{"compound": "Mo2SSe3", "space_group": "P-3m1", "system": "P-3m1 order with 5% unlike pairs", "method": "DFT-LDA", "remark": "doubtful: it includes the strain energy of another functional's geometry", "energy relative to the P-6m2 ordering [meV/atom]": -1.393}
{"compound": "zirconium(IV) oxide", "space_group": "P42/nmc, No. 137", "system": "[110] axis strained by +3%, remaining dimensions unchanged", "experiment": "unstrained ZrO2 (tetragonal, P42/nmc): highest zone-centre phonon = 648 cm⁻¹ (powder, Raman spectroscopy)", "method": "GGA-PBEsol", "remark": "without LO-TO splitting", "highest optical phonon frequency at Γ [1/cm]": 624}
{"compound": "LiI", "space_group": "Fm-3m", "system": "at 3 GPa", "experiment": "LiI (Fm-3m) at ambient pressure: static permittivity = 16.85", "method": "GGA-PBE", "remark": "doubtful", "low-frequency dielectric constant": 11.5}
{"compound": "epsilon-FeSi", "space_group": "P213", "system": "+1% biaxial strain in the (111) plane", "method": "GGA-PBE", "atomic volume [Å^3/atom]": 11.2}
{"compound": "RbCdScN2", "space_group": "P-4m2, No. 115", "method": "MACE-MPA-0 (machine-learned potential)", "remark": "without LO-TO splitting", "highest optical phonon frequency at Γ [1/cm]": 473}
{"compound": "InGaN2", "space_group": "R-3m, No. 166", "method": "GGA-PBEsol", "atomic volume [Å^3/atom]": 11.0}
{"compound": "MnFeCo6", "space_group": "P4/mmm, No. 123", "method": "DFT-LDA", "DOS within ~0.2 eV of EF [states/eV per atom]": 1.614, "spin polarisation of the electronic states near the Fermi level [%]": 37.26, "maximum local spin moment [μ_B]": 2.323}
{"compound": "Sc5GaN6", "space_group": "C2/m", "method": "GGA-PBE", "a-axis lattice constant [Å]": 13.87, "lattice parameter b [Å]": 3.174, "lattice parameter c [Å]": 6.314, "ρ [g/cm3]": 4.642, "mean nearest-neighbour (NN) spacing [Å]": 2.226, "β (conventional cell) [degrees]": 103.2}
{"compound": "SrCaCd4Sb4", "space_group": "P-3m1, No. 164", "system": "+0.5% (0001) biaxial strain", "method": "MACE-MPA-0 (machine-learned potential)", "atomic volume [Å^3/atom]": 30.7}
{"compound": "CoZnO2", "space_group": "Cm, No. 8", "method": "BLYP", "DOS within ~0.4 eV of EF [states/eV per atom]": 0.373, "spin polarisation of the electronic states near the Fermi level [%]": -95.42, "maximum local spin moment [μ_B]": 2.569}
{"compound": "Sn2GeSi", "space_group": "Cm, No. 8", "system": "uniaxial [100] strain of +1.6%", "method": "GGA-PBE", "a-axis lattice constant [Å]": 22.77, "lattice parameter b [Å]": 4.307, "lattice parameter c [Å]": 7.093, "ρ [g/cm3]": 4.843, "mean nearest-neighbour (NN) spacing [Å]": 2.562, "shortest Si–neighbor distance in the first coordination shell [Å]": 2.377}
{"compound": "Ru4GeSi3", "space_group": "R3, No. 146", "system": "(11-20)-plane biaxial strain: +3.6%, cell clamped out of plane", "method": "PET-MAD-S 1.6+D3(BJ) (machine-learned potential)", "lowest zone-centre optic mode frequency (negative when imaginary) [1/cm]": 119.0}
{"compound": "NaBiTe2", "space_group": "R-3m, No. 166", "method": "PW91", "elastic stiffness constant C11 [GPa]": 57.04}
{"compound": "Cu2ZnGeTe4", "space_group": "I-42m, No. 121", "method": "PBEsol+D3(BJ)", "calculated energy gap [eV]": 0.00}
{"compound": "WTiS4", "space_group": "Imma, No. 74", "system": "under 15 GPa", "method": "r2SCAN meta-GGA", "calculated energy gap [eV]": 0.00}
{"compound": "Al4PAs2Sb", "space_group": "I-42m, No. 121", "method": "GGA-PBEsol", "effective mass of electrons [m_e]": 0.22}
{"compound": "RbKCuBr4", "space_group": "I-4m2, No. 119", "method": "GGA-PBEsol", "a-axis lattice constant [Å]": 7.919, "lattice parameter c [Å]": 8.152, "ρ [g/cm3]": 3.299, "mean nearest-neighbour (NN) spacing [Å]": 2.667}
{"compound": "beta-zinc pyrovanadate", "system": "(010)-plane biaxial strain: +3%, cell clamped out of plane", "method": "GGA-PBEsol", "remark": "doubtful", "directionally averaged hole effective mass (harmonic mean) [m_e]": 1.410}
{"compound": "Sr2ZrSnO6", "space_group": "P4/mmm, No. 123", "method": "GGA-PBEsol", "E_f [eV per atom]": -2.83}
{"compound": "rock-salt hafnium(III) nitride", "space_group": "Fm-3m, No. 225", "system": "+0.5% (001) biaxial strain", "method": "SevenNet-l3i5 (machine-learned potential)", "energy relative to the unstrained structure [meV/atom]": 0.983, "mean in-plane stress σ∥ (positive = tensile) [GPa]": 2.674}
{"compound": "Fe2CoNi", "space_group": "R-3m", "method": "EAM (force field)", "bulk modulus B [GPa]": 148}
{"compound": "corundum-type diindium trisulfide", "system": "(0001)-plane biaxial strain: +2.4%, cell clamped out of plane", "experiment": "unstrained In2S3 (I41/amd): band gap = 2.12 eV (powder, optical characterisation)", "method": "WC", "calculated energy gap [eV]": 0.00}
{"compound": "Cs5Sr2As3", "space_group": "I4/mmm", "method": "MACE-MPA-0 (machine-learned potential)", "lowest zone-centre optic mode frequency (negative when imaginary) [1/cm]": 29.80}
{"compound": "CsLiTe2", "space_group": "P63/mmc", "system": "at 1.5 GPa", "method": "GGA-PBE", "calculated energy gap [eV]": 0.00}
{"compound": "WMoTe4", "space_group": "Pmma", "method": "r2SCAN meta-GGA", "calculated Eg^dir [eV]": 0.943}
{"compound": "CdZnSSe", "space_group": "P3m1", "method": "GGA-PBEsol", "effective mass of electrons [m_e]": 0.10}
{"compound": "titanium(III) nitride", "system": "uniaxial [001] strain of +2%", "experiment": "unstrained TiN (Fm-3m): volume = 9.49 Å³/atom (diffraction)", "method": "r2SCAN+D3(BJ)-ATM", "atomic volume [Å^3/atom]": 9.5}
{"compound": "Co2NiCu", "space_group": "Pmm2, No. 25", "system": "-2.4% (001) biaxial strain", "method": "MACE-MPA-0 (machine-learned potential)", "atomic volume [Å^3/atom]": 10.8}
{"compound": "MnP-type FeP", "space_group": "Pnma", "experiment": "volume = 11.80 Å³/atom (diffraction)", "method": "SevenNet-l3i5 (machine-learned potential)", "atomic volume [Å^3/atom]": 11.3}
{"compound": "Cd7HgS8", "space_group": "Cm, No. 8", "system": "-1% (010) biaxial strain", "method": "Stillinger-Weber (force field)", "energy relative to the unstrained structure [meV/atom]": 2.069, "mean in-plane stress σ∥ (positive = tensile) [GPa]": -1.327}
{"compound": "CrNiSb", "space_group": "P-62m, No. 189", "method": "GGA-PBEsol", "calculated energy gap [eV]": 0.00}
{"compound": "CoNiGeSi", "space_group": "Pmm2, No. 25", "method": "r2SCAN meta-GGA", "DOS within ~0.2 eV of EF [states/eV per atom]": 0.518, "average Fermi velocity [10⁵ m/s]": 3.125}